Calculated properties

Q: What does PET-OMAD-S (machine-learned potential) give for tetragonal ordered In₀.₅Ga₀.₅N (#115)?
A: The lowest optical phonon at the zone centre (negative if imaginary) is 139.9 cm⁻¹.

Task: estimate the SevenNet-0 (machine-learned potential) result for alpha-quartz SiO2 (P3121).
Answer: elastic Debye temperature 570.3 K
As measured, SiO2 (P3121) has a Debye temperature of 602 K (hexagonal, from elastic constants, from elastic data).

Task: estimate the PET-OMat-S (machine-learned potential) result for monoclinic W₃VSi₈ (#12) (remark: without LO-TO splitting).
Answer: highest zone-center phonon frequency 428 cm-1

Q: What does DFT (PBE) give for a two-dimensional structure of Sb₂S₃ (biaxial strain ε_∥ = -1%)?
A: The ionization energy is 6.10 eV.

Q: What does r2SCAN meta-GGA give for monoclinic CuAl₇ (#12) (under biaxial strain of -1.2% in the (001) plane)?
A: The volume is 15.0 Å³/atom.

Q: What does DFT (PBE) give for zincblende GaP (#216)?
A: The volume is 20.9 Å³/atom.
Experimentally, it has a volume of 20.24 Å³/atom (diffraction).

Task: estimate the PET-OMAD-S+D3(BJ) (machine-learned potential) result for GeSn5N8 (Pm).
Answer: volume 15.1 Å³/atom

Task: estimate the GFN1-xTB (tight binding) result for a two-dimensional structure of Nb₂SnMoS₈ (+0.8% uniaxial strain along the shortest lattice vector).
Answer: density of states within about 0.2 eV of the Fermi level 0.607 states/eV per atom, energy relative to the unstrained cell 0.285 meV/atom and uniaxial stress, positive in tension 0.430 N/m